DFT results

Measurements on TiRu (Pm-3m) find a volume of 14.47 Å³/atom (diffraction). PBE predicts that CsCl-type TiRu has an average volume per atom of 15 Å³ per atom. SevenNet-0 (machine-learned potential) gives Tl2CsScF6 [I4/m] (at 8 GPa) an average volume per atom of 18 Å³ per atom. PET-OMat-S (machine-learned potential) predicts that NiW [Pmm2] has an average volume per atom of 13 Å³ per atom. PET-OMat-S (machine-learned potential) predicts that Ba2FeNbO6 [P4/mmm] (P4/mmm order with 33% unlike pairs) has an average volume per atom of 14 Å³ per atom. Measurements on LaCoO3 (Pm-3m) at ambient pressure find a volume of 11.15 Å³/atom (diffraction). PBEsol gives cubic LaCoO3 [Pm-3m] (at 10 GPa) (remark: doubtful) an average volume per atom of 10 Å³ per atom. PBE predicts that Pb2TiNbO6 [P4/mmm] has an average volume per atom of 13 Å³ per atom. PBE+D3(BJ) gives MoSTe [R3m] (+1.2% biaxial strain in the (0001) plane) an average volume per atom of 20 Å³ per atom. PET-OMAD-S (machine-learned potential) predicts that HfZr$_{2}$NbSe$_{8}$ [R3m] (P = 4 GPa) has an average volume per atom of 20 Å³ per atom.